Computed values

formula  space group  system  method  remark  result  experimental value
CsAsF₆ (cesium hexafluoroarsenate)  R-3, rhombohedral  -  DFT-PBE  doubtful  cell parameter a 8.044 Å  a = 7.723 Å (single crystal, single-crystal X-ray diffraction)
Co₆MoW  P4/mmm, tetragonal  -  DFT-PBE  -  magnetic moment per atom 0.21 μB per atom  -
CHf₄N₄Zr  R3m, rhombohedral  -  LAK  -  DOS within ~0.2 eV of E_F 0.298 states/eV per atom  -
Ag₂Au₃In₂Sn₂  Imm2, orthorhombic  -  DFT (LDA)  -  DOS within ~0.2 eV of E_F 0.362 states/eV per atom  -
As₂B₃P  Imm2, orthorhombic  -  DFT-PBEsol  -  minimum optical phonon frequency ω_min at the Γ point (imaginary modes negative) 180.1 cm-1  -
Bi₂PbTe₄  I-4m2, tetragonal  -  r2SCAN+SOC  doubtful: it includes the strain energy of another functional's geometry  E_form -0.14 eV atom⁻¹  Bi2PbTe4 (R-3m): formation enthalpy = -168.5 kJ/mol, or -0.2495 eV/atom (298 K)
AsCd₂I  R3m, rhombohedral  on the lattice of Cd2AsBr  PBE+D3(BJ)  doubtful  Hill-averaged shear modulus G_H 7.63 GPa; aggregate Young's modulus Y (VRH) 21.13 GPa; elastic stiffness coefficient c11 61.61 GPa; elastic stiffness coefficient c12 42.08 GPa; elastic stiffness coefficient c13 10.99 GPa; elastic stiffness coefficient c33 40.86 GPa  -
CsCl-type AuLi  Pm-3m  on the lattice of AuZn  revPBE  -  DOS within ~0.2 eV of E_F 0.236 states/eV per atom; average electron speed at the Fermi level 11.18 10⁵ m/s  -
CdSnO3  R32  +1.6% biaxial strain in the (11-20) plane, other dimensions held  CHGNet 0.3.0 (machine-learned potential)  -  strain energy per atom 4.757 meV/atom; average in-plane stress (tensile positive) 3.604 GPa  -
PtTe₄W  P2/m, monoclinic  -  rev-vdW-DF2  -  E_form -0.02 eV atom⁻¹  -
CdMg₂Te₄Zn  R3m, rhombohedral  -  DFT-PBE  -  density 4.545 g/cc; average nearest-neighbor distance 2.773 Å; cell parameter a 4.559 Å; c-axis lattice parameter 44.87 Å; mean distance between the cadmium site and the 4 closest atoms 2.842 Å  -
AuCdSb  P4/nmm, tetragonal  at 3 GPa  DFT (LDA)  -  average volume per atom 22.9 Å3/atom  -
rhombohedral perovskite lanthanum aluminate  -  -  AM05  -  average volume per atom 10.9 Å3/atom  volume = 10.85 Å³/atom (diffraction)
MgPbF6  P4/mmm  -  DFT (r2SCAN)  -  DOS within ~0.2 eV of E_F 0.306 states/eV per atom  -
Ge₂SbSe₅V  P3m1, trigonal  -  DFT (LDA)  -  average volume per atom 21.6 Å3/atom  -
CuF₆K₂Mn  Fm-3m, cubic  -  DFT-PBE  -  magnetic moment per atom 0.40 μB per atom  -
zinc-blende tungsten carbide  -  -  DFT-PBEsol  -  average volume per atom 12.6 Å3/atom  WC (P-6m2): volume = 10.38 Å³/atom (300 K, diffraction)
BiSbSe₂Te  -  sheet, +1% uniaxial strain along a shortest lattice vector  hybrid DFT (HSE06)  -  calculated direct band gap 1.643 eV  -
γ-SnF2  P41212  -  DFT-PBEsol  -  structural energy difference relative to the P212121 form -0.14 meV/atom  -
KCuMnS2  I-4m2  -  DFT-PBEsol  -  magnetic moment per atom 1.00 μB per atom  -
SSeZn₂  P3m1, trigonal  +4.5% biaxial strain in the (0001) plane, other dimensions held  Stillinger-Weber (force field)  -  strain energy per atom 46.22 meV/atom; average in-plane stress (tensile positive) 7.253 GPa  -
α-AlF3  R-3c  -  DFT (r2SCAN)  -  elastic stiffness coefficient c33 193.5 GPa; elastic stiffness coefficient c44 89.16 GPa; Poisson's ratio (Voigt–Reuss–Hill average) 0.004; polycrystalline P-wave velocity 6.592 km s⁻¹; polycrystalline transverse sound velocity 4.653 km s⁻¹; Debye temperature from elastic wave velocities 681.9 K  -
MnN (manganese mononitride)  I-4m2, tetragonal  -1.5% biaxial strain in the (001) plane  DFT-PBE  -  out-of-plane strain ε_⊥ for the (001) orientation 2.057 %  -
Ga₄SSeTe₂  P3m1, trigonal  -  PBE+D3(BJ)  -  minimum optical phonon frequency ω_min at the Γ point (imaginary modes negative) 21.75 cm-1  -